crystal, space group, theory, result, observed
A15 V3Ir, Pm-3n, rVV10, lattice parameter along the a axis 4.810 Å, a = 4.785 Å (Cr3Si type)
caustic potash (KOH), "P2₁/c, no. 14", revTPSS, lattice parameter along the a axis 5.695 Å; lattice parameter b 3.991 Å; length of lattice vector c 7.931 Å; β 110.84 degrees, "a = 5.947 Å (77 K, neutron powder diffraction, on the paper's own axes)"